crystal & space group & theory & result & lab value \\
\hline
OsAsPo & P2$_1$/c, #14 & r2SCAN meta-GGA & formation enthalpy -0.08 eV atom⁻¹ & - \\
LiRhF$_6$ & R$\bar{3}$, #148 & r2SCAN meta-GGA & V/N 12.0 Å³/atom & volume = 12.33 Å³/atom (diffraction) \\